{"formula": "Ca2V2O7 (calcium pyrovanadate)", "sg": "P-1", "xc": "HSE06", "calculated bandgap energy [eV]": 4.56, "experiment": "band gap = 2.67 eV (powder, UV-visible absorption edge)"}
{"formula": "Ti3Si", "sg": "P63/mmc", "xc": "r2SCAN", "volume per atom [Å³ per atom]": 15.4}
{"formula": "Sc4NiSb4", "sg": "P-43m", "xc": "r2SCAN", "magnetic moment [μ_B/atom]": 0.00}
{"formula": "HfTa2N5", "sg": "Cmcm", "xc": "r2SCAN", "remark": "the magnetic order is undecided", "largest local moment [Bohr magnetons]": 0.20, "saturation magnetisation μ_0M_s [T]": 0.09, "unsigned degree of spin polarisation at E_F [%]": 61, "lowest energy among non-FM spin configurations, referenced to FM [meV per magnetic atom]": 3}
{"formula": "GaVO4 (gallium vanadate)", "sg": "C2/m", "xc": "PBEsol", "ρ [g/cm3]": 4.49, "energy relative to the most stable decomposition products [meV atom⁻¹]": 30}
{"formula": "KZr2O2N", "sg": "P63mc", "case": "(0001) surface", "xc": "r2SCAN", "remark": "may be polar", "surface energy σ [J/m²]": 0.53}
{"formula": "Na2Sr2CaSnO6", "sg": "Fddd", "xc": "HSE06", "calculated direct band gap [eV]": 4.31, "calculated energy gap including spin-orbit interaction [eV]": 4.31}
{"formula": "BiBeSiBO6", "sg": "Pca21", "xc": "DD-RSH-CAM with spin-orbit coupling", "calculated bandgap energy [eV]": 5.59}
{"formula": "LaAgAlTaO6", "sg": "F-43m", "xc": "HSE06", "calculated direct band gap [eV]": 4.69, "calculated energy gap including spin-orbit interaction [eV]": 4.17, "ρ [g/cm3]": 7.91, "energy relative to the most stable decomposition products [meV atom⁻¹]": 104}
{"formula": "Sr4CeO6", "sg": "R-3c", "xc": "r2SCAN", "ΔE_f [eV/atom]": -3.08}
{"formula": "NaRhSi2O6", "sg": "C2/c", "xc": "r2SCAN", "energy relative to the most stable decomposition products [meV atom⁻¹]": 11}
{"formula": "SrAlSiN3", "sg": "Cc", "xc": "an estimate of Ce³⁺'s light (PBEsol ΔSCF and a learned potential's force constants, scaled to measurement)", "estimated Ce³⁺ 5d→4f emission energy [eV]": 2.53}